Calculated properties

compound & symmetry & case & theory & remark & result & measured \\
\hline
copper gallium disulfide & P4/mmm, tetragonal & - & r²SCAN+rVV10 & without LO-TO splitting & highest-frequency Γ mode without LO–TO splitting 324 1/cm & CuGaS2 (chalcopyrite, I-42d): highest zone-centre phonon = 372 cm⁻¹ (Raman spectroscopy) \\
MnP-type nickel germanide & - & - & SevenNet-0 (machine-learned potential) & - & volume per atom 13.6 A^3/atom & volume = 13.40 Å³/atom (diffraction) \\
CdSnO3 & R32 & +3% biaxial strain in the (0001) plane & r²SCAN & doubtful & orientationally averaged effective hole mass (harmonic average) 1.526 m_0 & - \\
PtSn2ZrSe8 & C2/m, monoclinic & - & GGA-PBEsol & - & volume per atom 25.2 A^3/atom & - \\
Ga3PSb2 & P3m1, trigonal & - & AM05 & - & density of states N(E) averaged over approximately EF ± 0.2 eV 0.040 states/eV per atom & - \\
copper & Fm-3m, cubic & - & GGA-PBE & - & density of states N(E) averaged over approximately EF ± 0.2 eV 0.305 states/eV per atom; average Fermi velocity 10.89 10⁵ m/s & - \\
zincblende cadmium selenide & F-43m, cubic & - & r²SCAN & - & c44 22.43 GPa & - \\
cadmium metaarsenate & P-31m, trigonal & - & PET-OMat-S (machine-learned potential) & - & volume per atom 11.6 A^3/atom & volume = 10.91 Å³/atom (293 K, diffraction) \\
barium chloride & Pnma, orthorhombic & -3.6% biaxial strain in the (001) plane & GGA-PBEsol & - & first-shell Ba bond distance (max.) 3.393 Å; (001) out-of-plane strain 3.282 % & - \\
vanadium diselenide & - & isolated sheet, +1% uniaxial strain along a shortest lattice vector, other dimensions held & GGA-PBE & not the ground state; doubtful & magnetic moment 0.21 μ_B/atom & - \\
Hf2Se3S & - & sheet & HSE06@PBE & - & calculated minimum vertical band gap 1.327 eV & - \\
niobium(V) oxychloride & P4_2/mnm, tetragonal & at 4.5 GPa & HSE06@PBE & - & calculated minimum vertical band gap 3.986 eV & - \\
HfSrSb2Se2 & P4mm, tetragonal & - & PET-OMat-S (machine-learned potential) & without LO-TO splitting & highest-frequency Γ mode without LO–TO splitting 175 1/cm & - \\
WSSe & - & isolated sheet & LAK & doubtful & orientationally averaged effective hole mass (harmonic average) 2.591 m_0 & - \\
H2CoSeO5 & C2/c, monoclinic & -1% biaxial strain in the (001) plane & GGA-PBE & - & magnetic moment 0.33 μ_B/atom & - \\
Ga2Co3InO9 & Cmcm, orthorhombic & - & PBE+U & - & E_form -1.63 eV per atom & - \\
ordered ZnS0.6Te0.4 & R3m, rhombohedral & -3% uniaxial strain along [11-20] & LDA & - & volume per atom 21.7 A^3/atom & - \\
calcium fluoride & P4/mmm, tetragonal & - & PBE+D4 & - & energy difference ΔE with respect to the fluorite structure 261.3 meV per atom & - \\
niobium metal & Im-3m, cubic & - & r²SCAN+D3(BJ) & - & density of states N(E) averaged over approximately EF ± 0.2 eV 1.419 states/eV per atom; average Fermi velocity 5.974 10⁵ m/s & - \\
ordered Cd0.5Zn0.5Se & P-4m2, tetragonal & +3% biaxial strain in the (001) plane, other dimensions held & AM05 & - & average electron effective mass 0.06 m_0 & - \\
In6As5Sb & P3m1, trigonal & - & PW91 & - & calculated Eg 0.00 eV & - \\
Ge2BiSb3Te8 & Cm, monoclinic & -1.5% uniaxial strain along [010] & GGA-PBEsol & - & lattice constant a 26.43 Å; b 4.186 Å; c 7.436 Å; density 7.064 g/cm^3; mean nearest-neighbor separation 2.960 Å; shortest Sb–X distance (X in the first shell) 2.977 Å & - \\
AsGaS2Te & Imm2, orthorhombic & - & GGA-PBEsol & - & E_form -0.13 eV per atom & - \\
RhCo2 & C2/m & -3% uniaxial strain along [010] & PET-OMat-S (machine-learned potential) & - & volume per atom 11.7 A^3/atom & - \\
TaNaS3 & R3c, rhombohedral & - & PBE0@PBE & - & calculated minimum vertical band gap 2.504 eV & - \\
CsRbSnBr3I3 & C2 & - & GGA-PBE & - & average electron effective mass 0.42 m_0 & - \\
paraelectric LN & - & - & HSE06@PBE & - & calculated Eg 4.54 eV & LiNbO3 (R3c): optical gap = 3.7 eV (298 K) \\
PbZnO2 & - & isolated sheet & GGA-PBE & - & minimum optical phonon frequency ω_min at the Γ point (imaginary modes negative) 129.7 1/cm & - \\
HfPbSr2O6 & P4/mmm, tetragonal & - & HSE & - & calculated Eg 1.95 eV & - \\
ordered Mg0.5Zn0.5HfO3 & R3, rhombohedral & - & GGA-PBEsol & doubtful & orientationally averaged effective hole mass (harmonic average) 2.120 m_0 & - \\
In3AlSb4 & R3m & +4.5% biaxial strain in the (0001) plane, other dimensions held & revPBE & doubtful: the gap is so narrow that the bands may be crossed or inverted & calculated minimum vertical band gap 0.132 eV & - \\
In2Fe2CSe & P4mm & -0.8% biaxial strain in the (001) plane & GGA-PBEsol & - & volume per atom 17.2 A^3/atom & - \\